Calculated properties

Compound  Space group  Case  experiment  Theory  Remark  Mean atomic volume [Å³/atom]
C4H10F4GeS2  P21/c  -  volume = 10.28 Å³/atom (120 K, diffraction)  r2SCAN+D3(BJ)  -  9.9
Pb5Sn2Se2Te5  R3m  at 2 GPa  -  SevenNet-l3i5 (machine-learned potential)  -  31.6
vanadium nitride  I4₁md, tetragonal  -  VN (Fm-3m): volume = 8.82 Å³/atom (293 K, diffraction)  optB86b-vdW  -  8.5
Ti₆RuTeSe  P-6, hexagonal  -  -  HSE06  -  16.6
Ca₃YPt₄  I4/mmm, tetragonal  +1.5% [001] uniaxial strain  -  r2SCAN  -  21.0
ZrFeH  Pmma, orthorhombic  -  -  rVV10  -  11.8
NbWZr₂S₈  P3m1, trigonal  at 1 gigapascals  -  r2SCAN+D3(BJ)  -  20.0
Ir₂GaB  Cmcm, orthorhombic  -  -  r2SCAN  -  12.4
TaTiN  P4/nmm, tetragonal  -  -  PBEsol  -  12.3
Sr₂MgAsPO₈  R3m, rhombohedral  -  -  PBEsol  -  12.6
C₂₆H₃₄N₄  P-1, triclinic  at 3 gigapascals  C26H34N4 (P-1) at ambient pressure: volume = 8.30 Å³/atom (173 K, diffraction)  HSE06+D3  -  6.9
PdIn₂Br₄Cl₂  I4/mmm, tetragonal  -  -  r2SCAN-L  -  28.4
alpha-scandium  -  -  volume = 24.81 Å³/atom (diffraction)  BEEF-vdW  -  24.4
Ta₁₁Cr  Cmmm, orthorhombic  (001) plane strained biaxially by +2.4%  -  PBEsol  -  17.5
Hf₄Ru₃Co  Pmmm, orthorhombic  -  -  PBEsol  -  16.1
TiTa₂S₂Se₄  P3m1, trigonal  -  -  r2SCAN+D3(BJ)  -  21.8
LuTaN₂  P6₃/mmc, hexagonal  -  -  r2SCAN  -  11.6
ordered Sn₀.₅Ge₁.₅O₃  R3, rhombohedral  -  -  r2SCAN+rVV10  -  14.2
HfTaO₄  P4/nmm, tetragonal  -  -  PBEsol  -  10.3
CsKCu2C4  P4/mmm  +1% biaxial strain in the (001) plane  -  HSE06  -  27.2
ZnFe₃S₄  P-43m, cubic  -  -  WC  not the ground state; doubtful  15.0
CO2  R-3c  at 1 GPa  CO2 (Pa-3) at ambient pressure: volume = 14.82 Å³/atom (150 K, diffraction)  r2SCAN+D3(BJ)  -  12.6
Cr2TaNbC4  Imma  Imma order with 46% unlike pairs  -  PET-OMat-S (machine-learned potential)  -  10.1
Ag₄Zn₂SiGeSe₄Te₄  C2, monoclinic  -  -  HSE06  -  27.6